## PtPdNi2 (Cm, #8), non-spin-polarized
LAK results
theoretical bandgap: 0.00 eV

## ordered Sn1.5Ge1.5N4 (C2, #5), +0.5% [100] uniaxial strain
DFT-r2SCAN results
theoretical bandgap: 0.98 eV

## cadmium iodide (R-3m, #166)
DFT-HSE06 results
theoretical bandgap: 3.13 eV
experimental value: CdI2 (phase not stated): band gap 3.48 eV

## Fe3Co2Pt (P2/m), +1.5% biaxial strain in the (001) plane
DFT-PBEsol results
theoretical bandgap: 0.00 eV

## TaNbCN (P4/mmm, #123), +1.5% [001] uniaxial strain
DFT-PBEsol results
theoretical bandgap: 0.00 eV

## PbO (Pmn21), -0.75% biaxial strain in the (010) plane
rev-vdW-DF2 results
theoretical bandgap: 1.67 eV
experimental value: unstrained PbO (phase not stated): band gap 2.8 eV

## ZrTiNi2Si4 (Pm, #6)
WC results
theoretical bandgap: 0.00 eV

## B-tantalum pentoxide, at a pressure of 2 GPa
DFT-PBEsol results
theoretical bandgap: 3.14 eV
experimental value: Ta2O5 (Amm2) at ambient pressure: band gap 4.0 eV (powder, diffuse reflectance)

## lithium zinc thiophosphate (I-4, #82)
DFT-PBEsol results
theoretical bandgap: 2.55 eV
experimental value: optical gap 3.38 eV (at an unstated temperature)

## ordered Mg0.5Zn0.5Se (P6_3mc, #186), +3.6% (0001) biaxial strain
DFT-PBE results
theoretical bandgap: 1.16 eV

## AgAsSe2 (R-3m, #166)
MS2 results
theoretical bandgap: 0.00 eV
experimental value: AgAsSe2 (rocksalt (B1), Fm-3m): band gap 0.9 eV

## h-BN (P63/mmc), at 4.5 GPa
HSE06@PBE results
theoretical bandgap: 4.36 eV
experimental value: BN (hexagonal (α-BN), P63/mmc) at ambient pressure: band gap 6.0 eV (approximate)

## HfSnS2Se2 (P3m1), +3% biaxial strain in the (0001) plane, other dimensions held
PBE+D3(BJ) results
theoretical bandgap: 0.63 eV

## magnesium selenide (P6_3mc, #186)
HSE06@PBE results
theoretical bandgap: 3.42 eV
experimental value: MgSe (zinc blende, F-43m): band gap 4.05 eV (300 K)

## Y2S2Te (I4/mmm, #139), at a pressure of 2 GPa
HSE06@PBE results
theoretical bandgap: 1.36 eV

## WSeTe (P-6m2, #187), -1% (0001) biaxial strain
HSE06@PBE results
remark: doubtful: the step to a band edge, which was taken from another method's bands, may not hold here
theoretical bandgap: 1.18 eV